First-principles data

DFT (PBEsol) gives a monoclinic B₄P₂AsSb(010) slab [Cm, #8] (6.7 Å thick film) an ionization energy of 5.38 eV. HISS gives a tetragonal TaRb₂FrTe₄(100) slab [I-42m, #121] (8.7 Å thick film) an ionization energy of 5.46 eV. HSE06 hybrid DFT predicts that an orthorhombic BaS₃(100) slab [Aea2, #41] (10.3 Å thick film) has an ionization energy of 4.88 eV. LDA+U predicts that a sheet of InSnCrF6 [P3] (1 layer) (remark: doubtful) has an ionization energy of 8.45 eV. DFT (PBEsol) gives a tetragonal BaSe₂S(100) slab [P-42₁m, #113] (14.1 Å thick film) an ionization energy of 5.04 eV. r2SCAN meta-GGA predicts that a tetragonal Ba₂SeTe(110) slab [P4/mmm, #123] (16.9 Å thick film) has an ionization energy of 4.53 eV. PBEsol+D3(BJ) predicts that a two-dimensional (2D) nanosheet of monoclinic Sn₅CdO₆ [Pm, #6] (2-layer) (remark: doubtful) has an ionization energy of 3.89 eV. HSE06 hybrid DFT gives a tetragonal Al₂CuAgSe₄(100) slab [I-42m, #121] (8.4 Å thick film) an ionization energy of 6.16 eV. HSE06 hybrid DFT predicts that a tetragonal AuCuCs₂Cl₆(100) slab [I4/mmm, #139] (10.7 Å thick film) has an ionization energy of 6.51 eV. HSE06 hybrid DFT predicts that a tetragonal PdRb₂I₆(101) slab [I4/m, #87] (12.7 Å thick film) has an ionization energy of 6.13 eV. DFT (PBEsol) gives a monoclinic AlInPSb(010) slab [Cc, #9] (12.7 Å thick film) an ionization energy of 5.01 eV. DFT-LDA gives a tetragonal TlS(101) slab [I4/mcm, #140] (5.1 Å thick film) an ionization energy of 5.16 eV. DFT (PBEsol) gives an orthorhombic NiCdF₄(100) slab [Cmmm, #65] (10.4 Å thick film) an ionization energy of 6.91 eV. r2SCAN+rVV10 gives a two-dimensional (2D) nanosheet of monoclinic Mo₂STe₃ [C2/m, #12] (4-layer) an ionization energy of 4.51 eV. vdW-DF-cx gives a rhombohedral NiGeO₃(0001) slab [R-3, #148] (9.1 Å thick film) an ionization energy of 4.98 eV. HLE17 gives a two-dimensional (2D) nanosheet of orthorhombic SnZrS₄ [Pmn2₁, #31] (2-layer) an ionization energy of 8.24 eV. optB86b-vdW predicts that the (010) surface of SrZrO3 [C2/c] (10.0 Å film) has an ionization energy of 4.78 eV. SCAN+rVV10 gives the (110) surface of CsRb4Br5 [I4/mmm] (13.9 Å film) an ionization energy of 5.99 eV. TASK predicts that the (010) surface of GaAlN2 [Pna21] (9.4 Å film) has an ionization energy of 5.86 eV. DFT (PBEsol) gives a (010) film of TiSiO4 (about 9 Å thick (on the ordered crystal's own axes)) an ionization energy of 7.73 eV. HSE06+D3 gives a sheet of TiPtSe4 [C2/m] (3 layers) an ionization energy of 5.76 eV. DFT (PBEsol) predicts that the (010) surface of Hg3S2Se [Cmc21] (10.9 Å film) has an ionization energy of 5.41 eV. MS0 predicts that a neutral Zr monovacancy (V_Zr) in a sheet of ZrHfS₄ (supercell size: 24 atoms) has an ionization energy of 6.66 eV. r2SCAN meta-GGA gives an orthorhombic ZnMgS₂(010) slab [Pmc2₁, #26] (6.8 Å thick film) an ionization energy of 6.40 eV. WC predicts that a tetragonal AlNaH₄(101) slab (9.0 Å thick film) has an ionization energy of 5.45 eV. HISS gives the (11-20) surface of YAgOSe [R-3m] (7.9 Å film) an ionization energy of 5.90 eV. r2SCAN+rVV10 predicts that the (100) surface of Ba2CoB2O6 [C2/m] (4.2 Å film) (remark: not the ground state) has an ionization energy of 3.22 eV. HISS predicts that a monoclinic Al₃In₂P₂As₃(100) slab [C2, #5] (4.5 Å thick film) has an ionization energy of 5.22 eV. DFT (PBEsol) gives a tetragonal SnNa₄Se₄(001) slab [P-42₁c, #114] (3.6 Å thick film) an ionization energy of 5.54 eV. SG4 gives a two-dimensional (2D) nanosheet of trigonal AlSCl [P3m1, #156] (1 layer thick) (remark: doubtful) an ionization energy of 7.66 eV. HSE06@PBE gives a sheet of AlSe [P63mc] (1 layer) an ionization energy of 6.26 eV. r2SCAN meta-GGA gives the (11-20) surface of hematite (Fe₂O₃) (9.4 Å thick film) an ionization energy of 5.91 eV. Experiment gives Fe2O3 (hematite (alpha, corundum type), R-3c) an ionisation energy of 6.6 eV (film, photoelectron spectroscopy).